Calculated properties

At the DFT-LDA level, nickel ditelluride (NiTe2) in Pnnm, No. 58 shows a V/N of 21.8 Å^3/atom. As measured, NiTe2 (P-3m1) has a volume of 22.94 Å³/atom (diffraction).
According to DFT (PBEsol), In2BP3 in I-4m2 has an elastic stiffness constant C33 of 155.3 GPa, an elastic stiffness constant C44 of 48.70 GPa, a ν (Hill average) of 0.297, a Vickers hardness predicted by an empirical model of 6.088 GPa, an isotropic aggregate VP of 5.505 km s⁻¹ and a shear sound speed (polycrystalline) of 2.957 km s⁻¹.
At the r2SCAN meta-GGA level, AlGa4InN6 in P3m1, No. 156 shows a harmonic mean of the directional hole effective masses of 0.654 m_0.
At the SevenNet-l3i5 (machine-learned potential) level, Al2NbTi5C4 in P3m1, No. 156 shows an elastic stiffness constant C44 of 73.63 GPa, a ν (Hill average) of 0.278, an isotropic aggregate VP of 7.818 km s⁻¹, a shear sound speed (polycrystalline) of 4.336 km s⁻¹ and a Debye temperature from elastic constants of 612.7 K.